Calculated properties

| Formula | Space group | System | Functional | Remark | Result | experiment |
|---|---|---|---|---|---|---|
| Ru2Al3 | I4/mmm | -1% uniaxial strain along [100] | r2SCAN meta-GGA | - | cell length c 14.31 Å; density 6.984 g cm⁻³; ⟨d_NN⟩ 2.535 Å; shortest Al–neighbor distance in the first coordination shell 2.507 Å; distance from aluminum to the furthest atom in its first coordination sphere 3.087 Å; average transverse strain 0.284 % | - |
| TlIn3P2Bi2 | C2 | - | DFT (PBEsol) | - | highest Gamma-point phonon wavenumber of the calculated cell 298.5 cm⁻¹; ΔE_mix vs. I-42d In2PBi and I-42d Tl2PBi 2.21 meV per atom | - |
| GaInS3 | Cmc21 | - | PBEsol+D3(BJ) | - | theoretical electronic band gap 1.71 eV | GaInS3 (P61): band gap = 2.73 eV (imaging spectroscopic ellipsometry) |
| Mg2CdO3 | Pmmm | - | r2SCAN meta-GGA | - | E_f -2.33 eV per atom | - |
| Na2CaSiSe4 | I-42m | - | DFT (PBEsol) | - | cell volume per atom 23.3 Å3/atom | - |
| MgBi2O6 | P-31m | - | rev-vdW-DF2 | - | E_f -1.34 eV per atom | - |
| TiCdGa2 | P4/mmm | - | PET-OMat-S (machine-learned potential) | - | G_VRH 40.36 GPa; Young's modulus (Voigt–Reuss–Hill average) 104.2 GPa; elastic modulus C11 134.2 GPa; elastic modulus C12 62.65 GPa; elastic modulus C13 51.10 GPa; elastic modulus C33 147.0 GPa | - |
| AgZnInS3 | Cm | - | DFT (PBEsol) | - | cell volume per atom 22.2 Å3/atom | - |
| Y2Ni2In | Immm | - | r2SCAN meta-GGA | - | density 6.827 g cm⁻³; ⟨d_NN⟩ 2.649 Å; a 4.325 Å; lattice constant b 5.628 Å; cell length c 8.193 Å; average Ni-site bond length (10 nearest neighbors) 2.882 Å | - |
| Mo3Co3Al2 | R32 | - | HSE06 hybrid DFT | - | min. optical phonon freq. at Γ (imag. as negative) 68.50 cm⁻¹ | - |
| AlVPd2 | P4/mmm | - | PET-OMAD-S (machine-learned potential) | without LO-TO splitting | highest optical phonon frequency at Γ 325 cm⁻¹ | - |
| MgZnSe2 | P3m1 | -1% uniaxial strain along [0001] | HLE17 | - | theoretical minimum vertical band gap 2.626 eV | - |
| alpha-VIr | Cmmm | - | AM05 | - | E_f -0.52 eV per atom | - |
| Pb2SbBr | R-3m | - | PET-OMAD-S (machine-learned potential) | - | min. optical phonon freq. at Γ (imag. as negative) 47.29 cm⁻¹ | - |
| Si2GeSn | R3m | +2.4% biaxial strain in the (0001) plane, other dimensions held | HSE06 hybrid DFT | - | theoretical electronic band gap 0.31 eV | - |
| CdInGaSe2Te2 | C2 | +1.2% uniaxial strain along [001] | HSE06 hybrid DFT | - | theoretical electronic band gap 1.76 eV | - |